Calculated properties

1. PrTiO$_3$ (R$\bar{3}$c, no. 167): DFT (PBE) electronic density of states near the Fermi level (within about 0.2 eV) 1.165 states/eV per atom, spin polarization around the Fermi energy 72.84 %, largest local spin magnetic moment μ$_{spin}$ 2.181 Bohr magnetons; vs measured: PrTiO3 (phase not stated): ordered moment 1.35 μB (for Pr, 7 K, neutron diffraction)
2. GdScO3 (Pnma), -1.5% biaxial strain in the (001) plane: DFT (PBE) cell volume per atom 13 Å3/atom; vs measured: unstrained GdScO3 (Pnma): volume 12.47 Å³/atom (diffraction)
3. Zn$_2$SeTe (P3m1, no. 156), under uniaxial strain of +3% in the [0001] direction: Stillinger-Weber (force field) total energy per atom referenced to zero strain 6.661 meV per atom, uniaxial stress (tension positive) 2.785 GPa
4. tetragonal potassium hexachlorostannate, +3% [001] uniaxial strain, lateral dimensions fixed: DFT (PBE) total energy per atom referenced to zero strain 0.922 meV per atom, uniaxial stress (tension positive) 0.470 GPa